Calculated properties

We ran SevenNet-0 (machine-learned potential) on Pd4GeSi3 [P21/m] and found that its arithmetic mean of the Voigt and Reuss shear moduli is 26.31 GPa, its Young's modulus E in the Hill approximation is 73.92 GPa, its isotropic Poisson ratio (VRH) is 0.405, its longitudinal wave speed cL in a polycrystal is 4.559 km/s, its transverse acoustic velocity vT in polycrystalline form is 1.824 km/s and its ΘD (elastic) is 247.8 K.
When GaAs (F-43m) is measured, the shear modulus is 46.6 GPa, the Young's modulus is 119 GPa (single crystal), the C11 is 119 GPa (zincblende, 300 K, recommended value), the C12 is 53.8 GPa (zincblende, 300 K, recommended value), the C44 is 59.4 GPa (zincblende, single crystal, pure) and the Poisson's ratio is 0.24. We ran GGA-PBE on gallium arsenide (GaAs) and found that its arithmetic mean of the Voigt and Reuss shear moduli is 39.58 GPa, its Young's modulus E in the Hill approximation is 97.91 GPa, its second-order elastic constant C11 is 99.32 GPa, its second-order elastic constant C12 is 43.35 GPa, its second-order elastic constant C44 is 49.93 GPa and its isotropic Poisson ratio (VRH) is 0.237.
We ran PET-MAD-S 1.6 (machine-learned potential) on BiSrO2Cl [Cmcm] and found that its arithmetic mean of the Voigt and Reuss shear moduli is 18.69 GPa and its Young's modulus E in the Hill approximation is 49.31 GPa.
When SrSbSe3 [R-3] is calculated with PET-OMAD-S+D3(BJ) (machine-learned potential), the arithmetic mean of the Voigt and Reuss shear moduli is 6.67 GPa, the Young's modulus E in the Hill approximation is 18.39 GPa, the second-order elastic constant C11 is 57.87 GPa, the second-order elastic constant C12 is 33.39 GPa, the second-order elastic constant C13 is 11.49 GPa and the second-order elastic constant C33 is 27.50 GPa.
When HfO2 (P21/c) is measured, the shear modulus is 109.2 GPa (powder, sonic resonance at room temperature). When HfO2 (monoclinic, P21/c) is measured, the Young's modulus is 240 GPa (298 K). We ran MACE-MPA-0 (machine-learned potential) on rutile hafnium oxide and found that its arithmetic mean of the Voigt and Reuss shear moduli is 103.4 GPa, its Young's modulus E in the Hill approximation is 266.6 GPa and its relative total energy (Pca21 phase taken as zero) is -3.73 meV atom⁻¹.
We ran GFN1-xTB (tight binding) on In2GaP3 [P3m1] and found that its arithmetic mean of the Voigt and Reuss shear moduli is 29.60 GPa, its Young's modulus E in the Hill approximation is 77.85 GPa, its second-order elastic constant C11 is 111.5 GPa, its second-order elastic constant C12 is 48.95 GPa, its second-order elastic constant C13 is 45.59 GPa and its second-order elastic constant C33 is 129.2 GPa.
When AlIn2P3 [I-4m2] is calculated with GFN1-xTB (tight binding), the arithmetic mean of the Voigt and Reuss shear moduli is 27.84 GPa, the Young's modulus E in the Hill approximation is 73.76 GPa, the second-order elastic constant C11 is 114.6 GPa, the second-order elastic constant C12 is 41.05 GPa, the second-order elastic constant C13 is 58.02 GPa and the second-order elastic constant C33 is 88.55 GPa.
We ran MACE-MPA-0 (machine-learned potential) on Sr2PbHfO6 [Fm-3m] and found that its arithmetic mean of the Voigt and Reuss shear moduli is 74.55 GPa, its Young's modulus E in the Hill approximation is 190.7 GPa, its second-order elastic constant C11 is 271.3 GPa, its second-order elastic constant C12 is 79.67 GPa, its second-order elastic constant C44 is 62.98 GPa and its isotropic Poisson ratio (VRH) is 0.279.
When yttrium indium oxide (YInO3) [R3c] is calculated with MACE-MPA-0 (machine-learned potential), the arithmetic mean of the Voigt and Reuss shear moduli is 57.42 GPa, the Young's modulus E in the Hill approximation is 152.2 GPa, the second-order elastic constant C11 is 244.7 GPa, the second-order elastic constant C12 is 132.3 GPa, the second-order elastic constant C13 is 97.38 GPa and the second-order elastic constant C33 is 186.8 GPa.
We ran SevenNet-0 (machine-learned potential) on TlYO3 [R32] and found that its arithmetic mean of the Voigt and Reuss shear moduli is 36.87 GPa, its Young's modulus E in the Hill approximation is 100.2 GPa, its second-order elastic constant C11 is 192.8 GPa, its second-order elastic constant C12 is 114.3 GPa, its second-order elastic constant C13 is 86.05 GPa and its second-order elastic constant C33 is 136.2 GPa.
When Ni3Zr [Pm-3m] (in the TiNi3 lattice) is calculated with r2SCAN+rVV10, the arithmetic mean of the Voigt and Reuss shear moduli is 110.9 GPa, the Young's modulus E in the Hill approximation is 297.1 GPa, the second-order elastic constant C11 is 424.9 GPa, the second-order elastic constant C12 is 251.0 GPa, the second-order elastic constant C44 is 130.5 GPa and the largest on-site spin moment is 0.000 μB.
When HfGeN2 [P4/mmm] is calculated with MACE-MPA-0 (machine-learned potential), the arithmetic mean of the Voigt and Reuss shear moduli is 51.60 GPa, the Young's modulus E in the Hill approximation is 140.1 GPa, the second-order elastic constant C11 is 326.9 GPa, the second-order elastic constant C12 is 91.54 GPa, the second-order elastic constant C13 is 96.43 GPa and the second-order elastic constant C33 is 255.8 GPa.
When NbRuO4 [Cmmm] is calculated with PET-OMat-S (machine-learned potential), the arithmetic mean of the Voigt and Reuss shear moduli is 78.13 GPa, the Young's modulus E in the Hill approximation is 209.1 GPa, the isotropic Poisson ratio (VRH) is 0.338, the longitudinal wave speed cL in a polycrystal is 7.188 km/s, the transverse acoustic velocity vT in polycrystalline form is 3.555 km/s and the ΘD (elastic) is 525.6 K.
We ran GGA-PBE on In3P2As [P3m1] (remark: doubtful) and found that its arithmetic mean of the Voigt and Reuss shear moduli is 27.26 GPa, its Young's modulus E in the Hill approximation is 69.80 GPa, its second-order elastic constant C11 is 95.02 GPa, its second-order elastic constant C12 is 38.27 GPa, its second-order elastic constant C13 is 27.05 GPa and its second-order elastic constant C33 is 101.7 GPa.
We ran GGA-PBE on CuAu-ordered AlGaN2 and found that its arithmetic mean of the Voigt and Reuss shear moduli is 110.2 GPa, its Young's modulus E in the Hill approximation is 275.2 GPa, its relative total energy (Pmn21 phase taken as zero) is 9.68 meV atom⁻¹, its isotropic Poisson ratio (VRH) is 0.249 and its Vickers hardness (empirical model) is 16.64 GPa.
When W3Ta2CN4 [P3m1] is calculated with PET-OMat-S (machine-learned potential), the arithmetic mean of the Voigt and Reuss shear moduli is 185.6 GPa, the Young's modulus E in the Hill approximation is 472.5 GPa, the second-order elastic constant C11 is 616.9 GPa, the second-order elastic constant C12 is 205.9 GPa, the second-order elastic constant C13 is 204.2 GPa and the second-order elastic constant C33 is 665.1 GPa.
We ran PET-OMAD-S (machine-learned potential) on MgLi3 [Fm-3m] and found that its arithmetic mean of the Voigt and Reuss shear moduli is 6.86 GPa, its Young's modulus E in the Hill approximation is 18.33 GPa, its second-order elastic constant C11 is 21.20 GPa, its second-order elastic constant C12 is 17.32 GPa, its second-order elastic constant C44 is 14.82 GPa and its isotropic Poisson ratio (VRH) is 0.336.
As measured, AlSb (F-43m) has a shear modulus of 31.9 GPa. As measured, AlSb (zincblende, F-43m) has a Young's modulus of 79.4 GPa (isotropic polycrystal average). When wurtzite aluminum antimonide is calculated with AM05, the arithmetic mean of the Voigt and Reuss shear moduli is 29.42 GPa, the Young's modulus E in the Hill approximation is 74.48 GPa, the second-order elastic constant C11 is 96.28 GPa, the second-order elastic constant C12 is 35.80 GPa and the second-order elastic constant C13 is 25.69 GPa.
When TiZrHfSe6 [P3m1] is calculated with MACE-MPA-0 (machine-learned potential), the arithmetic mean of the Voigt and Reuss shear moduli is 39.57 GPa, the Young's modulus E in the Hill approximation is 102.8 GPa, the second-order elastic constant C11 is 213.1 GPa, the second-order elastic constant C12 is 54.35 GPa, the second-order elastic constant C13 is 34.25 GPa and the second-order elastic constant C33 is 124.7 GPa.
When MoZr4N5 [R-3m] is calculated with MACE-MPA-0 (machine-learned potential), the arithmetic mean of the Voigt and Reuss shear moduli is 100.5 GPa, the Young's modulus E in the Hill approximation is 264.4 GPa, the second-order elastic constant C11 is 375.6 GPa, the second-order elastic constant C12 is 170.8 GPa, the second-order elastic constant C13 is 184.2 GPa and the second-order elastic constant C33 is 319.4 GPa.
We ran GGA-PBEsol on CdZnSe2 [P3m1] and found that its arithmetic mean of the Voigt and Reuss shear moduli is 19.77 GPa, its Young's modulus E in the Hill approximation is 53.09 GPa and its relative total energy (P-4m2 phase taken as zero) is 14.36 meV atom⁻¹.
When MnPtSb [I-4m2] is calculated with SevenNet-l3i5 (machine-learned potential) (remark: not the ground state; doubtful), the arithmetic mean of the Voigt and Reuss shear moduli is 21.19 GPa, the Young's modulus E in the Hill approximation is 59.67 GPa, the maximum phonon frequency at Γ (simulation cell) is 204.6 cm-1, the isotropic Poisson ratio (VRH) is 0.408, the longitudinal wave speed cL in a polycrystal is 3.657 km/s and the transverse acoustic velocity vT in polycrystalline form is 1.441 km/s.
When GeSiSb2O [Cc] is calculated with GGA-PBEsol, the arithmetic mean of the Voigt and Reuss shear moduli is 16.00 GPa, the Young's modulus E in the Hill approximation is 38.51 GPa, the isotropic Poisson ratio (VRH) is 0.203, the longitudinal wave speed cL in a polycrystal is 2.919 km/s, the transverse acoustic velocity vT in polycrystalline form is 1.782 km/s and the ΘD (elastic) is 203.8 K.
We ran SevenNet-0+D3(BJ) (machine-learned potential) on Mg2PBr [R3m] (in the Mg2AsBr lattice) and found that its arithmetic mean of the Voigt and Reuss shear moduli is 10.57 GPa, its Young's modulus E in the Hill approximation is 27.22 GPa, its second-order elastic constant C11 is 52.11 GPa, its second-order elastic constant C12 is 23.38 GPa, its second-order elastic constant C13 is 6.27 GPa and its second-order elastic constant C33 is 30.19 GPa.